DFT results

We ran r2SCAN+U on CrRuO4 (No. 11) and found that its net spin moment is 0.0 μB/atom.

We ran derived from the RPA on formation and cohesion (on PBEsol's orbitals) on ZrTiSi2 (No. 26) and found that its negative of the RPA specific enthalpy of formation is 1.574 kJ/g.

When FeVO3 (No. 155) is calculated with r2SCAN+U, the calculated density is 5.05 g/cc.

When K2CoMnO4 (No. 82) is calculated with r2SCAN meta-GGA, the atomic volume is 15 Å³ per atom.

When NaZnAlSb2 (No. 119) is calculated with HSEsol, the atomic volume is 26 Å³ per atom.

We ran r2SCAN meta-GGA on Hf3Ir5B2 (No. 127) and found that its ΔEf is -0.9 eV atom⁻¹.

When NbSeBr (No. 160) is calculated with HSE06 hybrid DFT, the calculated energy gap is 1.2 eV.

When Ca2Mg2As2O (No. 139) is calculated with diffusion Monte Carlo on cohesion (with LDA's fixed nodes), the atomisation energy per atom calculated with diffusion QMC is 3.84 eV atom⁻¹.

We ran r2SCAN+U on Pb2CrOsO6 (No. 123) and found that its max. atomic moment is 2.34 Bohr magnetons, its net magnetization is 0.00 T and its energy gain of the FM state over the most stable alternative spin configuration is -186 meV per magnetic atom.

When RbInS2 (No. 122) is calculated with r2SCAN meta-GGA, the atomic volume is 31 Å³ per atom. In experiments on RbInS2 (C2/c), the volume is 29.33 Å³/atom (diffraction).

When tetragonal silver gallium sulfide is calculated with r2SCAN+rVV10, the ΔEf is -0.6 eV atom⁻¹. In the lab, it shows a formation enthalpy of -302.8 kJ/mol (298 K, EMF).

When VRe2O9 (Cmc21) is calculated with r2SCAN meta-GGA, the largest hopping integral in the frontier d bands is 0.127 eV, the energy spread of the frontier d-orbital levels is 0.00 eV, the frontier d-band width is 0.55 eV and the dimensionality of the strong-hopping network is 1.

We ran r2SCAN meta-GGA on NiBeP (No. 216) and found that its bulk modulus B is 169 GPa.

We ran DFT (PBE) on NaCrGe2S6 (No. 15) and found that its atomic volume is 21 Å³ per atom.

When SrCaMn2O6 (No. 20) is calculated with r2SCAN+U, the atomic volume is 11 Å³ per atom.

When Ba2LaPuO6 (Fm-3m) is calculated with HSE06 hybrid DFT, the calculated lowest direct bandgap is 3.30 eV.